crystal  space group  case  expt.  theory  remark  result
BiMg6RhSn10O30(1 3 0) slab  Cm, #8  -  -  r2SCAN meta-GGA  -  specific surface energy 0.9 J m-2
CaHfSb2  R-3m  -  -  r2SCAN meta-GGA  -  heat of formation -0.9 eV/atom
Hf4SiN3  P6_3/mmc, #194  -  -  r2SCAN meta-GGA  -  bulk modulus K 224 GPa
BaCd2ZnTe4  I-4, #82  -  -  HSE06+D3  -  computed energy band gap 0.2 eV
Cs3BC7(0 1 0) slab  C222_1, #20  -  -  r2SCAN+rVV10  -  specific surface energy 0.1 J m-2
beta-NaVO3  -  -  -  r2SCAN+rVV10  -  shear modulus μ 24 GPa; Young's modulus 60 GPa
BeB2  P-3m1, #164  -  -  r2SCAN meta-GGA  -  computed energy band gap 0.0 eV
GeS2(1 1 0) slab  I2_13, #199  -  -  r2SCAN+rVV10  -  specific surface energy 0.3 J m-2
Zr2SeS3  R-3m  interstitial Ag  -  r2SCAN+rVV10  -  ΔV on adding one Ag atom 16.7 Å³; ΔM_tot of the cell on adding one Ag atom 0.00 Bohr magnetons
NaNi2SbTe2  P63/mmc  -  -  r2SCAN meta-GGA  -  crystallographic density Dx 6.59 g/cm^3; energy above the convex hull of competing phases 45 meV atom⁻¹; E_coh 3.34 eV/atom; electronic density of states at the Fermi level N(EF) 0.39 per eV per atom
Cs3Cu2Cl5  Pnma, #62  -  -  r2SCAN meta-GGA  -  crystallographic density Dx 3.64 g/cm^3; energy above the convex hull of competing phases -3 meV atom⁻¹; E_coh 3.25 eV/atom
GaAl2As3  Cc, #9  -  -  r2SCAN meta-GGA  -  crystallographic density Dx 4.22 g/cm^3; energy above the convex hull of competing phases 3 meV atom⁻¹; E_coh 3.67 eV/atom
B2 BaS  -  -  BaS (Fm-3m): band gap = 3.81 eV (an indirect gap, at an unstated temperature)  HSE06 hybrid DFT  -  computed energy band gap 2.5 eV
MoAs2S(1 0 1) slab  P-1, #2  -  -  r2SCAN meta-GGA  -  vacuum work function 4.8 eV
CdGa2SnN4(1 1 0) slab  I-4, #82  -  -  r2SCAN meta-GGA  may be polar  specific surface energy 1.8 J m-2
SrV2As2O8  P4bm, #100  -  -  r2SCAN+U  -  heat of formation -2.2 eV/atom